First-principles data

[DFT (PBE)] In5Sb4Bi (R3m): formation energy = -0.09 eV atom⁻¹
[DFT (PBE)] GaB3P4 (P-43m): Voigt–Reuss–Hill shear modulus = 110.6 GPa, Young's modulus E in the Hill approximation = 258.9 GPa, C11 = 251.8 GPa, C12 = 70.59 GPa, C44 = 126.3 GPa
[DFT (PBEsol)] pyrite-type CdSe2, biaxial ε∥ = +2%, (001) plane: V/N = 24.5 Å3/atom
[DFT-LDA] Cd3Os4Si3 (C2/m) (remark: doubtful: the average over energy may be far from the value at the Fermi level itself, and can even change the other way): average DOS within approximately ±0.2 eV of the Fermi level = 0.710 states/eV per atom
[SevenNet-l3i5 (machine-learned potential)] Ni3Pt3CoPd (P-4m2) (remark: without LO-TO splitting): ω_max(Γ) = 266 cm^-1
[DFT (PBE)] FeSb (P63/mmc), spins alternating (10-10) planes: average DOS within approximately ±0.4 eV of the Fermi level = 0.883 states/eV per atom, largest local spin magnetic moment μ_spin = 1.659 μB, energy relative to the ferromagnetically initialized state = -40.56 meV per Fe atom
[DFT (PBEsol)] ordered In0.5Ga0.5Sb (Pmmn): average DOS within approximately ±0.2 eV of the Fermi level = 0.506 states/eV per atom
[PBE+D3(BJ)] NbWS2Se2 (P-6m2), at 2 GPa: lattice constant a = 3.253 Å, cell parameter along the c axis = 12.15 Å, mass per unit volume = 7.441 g/cm³, average distance from each atom to its closest neighbor = 2.493 Å
[PET-OMAD-S+D3(BJ) (machine-learned potential)] InGa3Te4 (P3m1): C44 = 15.81 GPa, Poisson's ratio (Voigt–Reuss–Hill average) = 0.261
[r2SCAN meta-GGA] Zn2SiO4 (Fd-3m): formation energy = -2.16 eV atom⁻¹; vs measured: Zn2SiO4 (willemite, R-3): formation enthalpy -1584 kJ/mol (298 K)
[SCAN] SnCaO2 (Pmma): directionally averaged hole effective mass (harmonic mean) = 0.466 m₀
[DFT (PBE)] Au3K3Sb2 (R-3m), using the Rb3Au3Sb2 cell parameters: average distance from each atom to its closest neighbor = 3.099 Å, mean radius of the first coordination shell around the potassium site = 4.000 Å
[DFT (PBEsol)] double perovskite WZnBa2O6, [110] axis strained by +2.4%, remaining dimensions unchanged (remark: doubtful): directionally averaged hole effective mass (harmonic mean) = 0.813 m₀
[MACE-MPA-0 (machine-learned potential)] SiO2 (C2221), -4.5% biaxial strain in the (100) plane: V/N = 14.2 Å3/atom; vs measured: unstrained SiO2 (C2221): volume 15.08 Å³/atom (diffraction)
[DFT (PBEsol)] AlSb (F-43m), -2% uniaxial strain along [111]: theoretical bandgap energy = 0.85 eV; vs measured: unstrained AlSb (F-43m): band gap 1.63 eV (300 K)
[GLLB-SC] ZrNCl, sheet, -0.75% uniaxial strain in its plane, at right angles to a shortest lattice vector: theoretical direct gap Eg,dir = 3.725 eV
[SevenNet-l3i5+D3(BJ) (machine-learned potential)] alpha-As, -1.2% [1-100] uniaxial strain: V/N = 21.3 Å3/atom; vs measured: unstrained As (R-3m): volume 21.33 Å³/atom (78 K, diffraction)
[PBEsol+D3(BJ)] AlGa2P2As (Imm2) (remark: doubtful): me* = 0.34 m₀
[rev-vdW-DF2] 2H-MoTe2 (P63/mmc): lattice constant a = 3.535 Å, cell parameter along the c axis = 14.07 Å, mass per unit volume = 7.661 g/cm³, average distance from each atom to its closest neighbor = 2.732 Å; vs measured: a = 3.52, c = 13.91 Å (single crystal, 100 K, single-crystal X-ray diffraction), density 7.7 g/cm³
[PBE+SOC] Ir (Fd-3m): average DOS within approximately ±0.2 eV of the Fermi level = 1.756 states/eV per atom
[SevenNet-l3i5 (machine-learned potential)] BiAuSr (P63/mmc), biaxial ε∥ = -0.5%, (10-10) plane: V/N = 30.9 Å3/atom; vs measured: unstrained BiAuSr (P63/mmc): volume 28.80 Å³/atom (diffraction)
[DFT (PBEsol)] rock-salt AgCl (Fm-3m), biaxial ε∥ = +0.8%, (111) plane: lattice constant a = 5.449 Å, mass per unit volume = 5.885 g/cm³, average distance from each atom to its closest neighbor = 2.725 Å, shortest Ag nearest-neighbour distance = 2.725 Å, distance from silver to the furthest atom in its first coordination sphere = 2.725 Å, lattice strain perpendicular to the (111) planes = -1.372 %; vs measured: unstrained AgCl (Fm-3m): density 5.56 g/cm³ (single crystal, 293 K); unstrained AgCl (rock salt, Fm-3m): a = 5.556 Å
[DFT (PBE)] Bi2Mg2Yb (P-3m1), biaxial ε∥ = +2.4%, (0001) plane: lattice constant a = 4.880 Å, cell parameter along the c axis = 7.545 Å, mass per unit volume = 6.826 g/cm³, average distance from each atom to its closest neighbor = 3.060 Å, shortest Bi nearest-neighbour distance = 2.994 Å, distance from bismuth to the furthest atom in its first coordination sphere = 3.327 Å; vs measured: unstrained Bi2Mg2Yb (CaAl2Si2 type, trigonal, P-3m1): a = 4.732, c = 7.665 Å (300 K, neutron powder diffraction)
[r2SCAN meta-GGA] ordered Ge0.125Si0.875C (R3m), biaxial ε∥ = +1.6%, (0001) plane: lattice constant a = 3.147 Å, cell parameter along the c axis = 60.65 Å, mass per unit volume = 3.499 g/cm³, average distance from each atom to its closest neighbor = 1.895 Å, shortest Si nearest-neighbour distance = 1.885 Å, distance from silicon to the furthest atom in its first coordination sphere = 1.920 Å
[PBE0] TiSi2O6 (C2), -3.6% [010] uniaxial strain: theoretical direct gap Eg,dir = 6.726 eV
[DFT (PBEsol)] TiSi3O8 (Cmmm) (remark: without LO-TO splitting): ω_max(Γ) = 897 cm^-1
[DFT (PBEsol)] wurtzite SiC, biaxial ε∥ = +2%, (0001) plane: lattice constant a = 3.139 Å, cell parameter along the c axis = 5.031 Å, mass per unit volume = 3.102 g/cm³, average distance from each atom to its closest neighbor = 1.903 Å, shortest Si nearest-neighbour distance = 1.903 Å, distance from silicon to the furthest atom in its first coordination sphere = 1.913 Å; vs measured: unstrained SiC (2H, P63mc): a = 3.076, c = 5.048 Å; unstrained SiC (α (2H), P63mc): density 3.18 g/cm³ (single crystal, whiskers)
[DFT-LDA] Ni2Zr2GeSi (Pmn21): mass per unit volume = 7.586 g/cm³, average distance from each atom to its closest neighbor = 2.462 Å, lattice constant a = 3.789 Å, length of lattice vector b = 6.429 Å, cell parameter along the c axis = 7.199 Å, mean radius of the first coordination shell around the zirconium site = 2.905 Å
[DFT (PBEsol)] L12-ordered AuFe3 (remark: doubtful): average vF = 3.414 10⁵ m/s
[WC] rhombohedral NiLiO2, biaxial ε∥ = +1.2%, (0001) plane: average DOS within approximately ±0.2 eV of the Fermi level = 0.589 states/eV per atom, average vF = 1.599 10⁵ m/s, spin polarisation near the Fermi level = 99.97 %, largest local spin magnetic moment μ_spin = 0.770 μB
[DFT (PBEsol)] hexagonal InN: compression modulus = 135 GPa; vs measured: bulk modulus 125 GPa (wurtzite, X-ray diffraction)
[DFT (PBE)] Ta2ZrC3 (C2/m), C2/m-type order, 50% pairs of dissimilar atoms: theoretical bandgap energy = 0.00 eV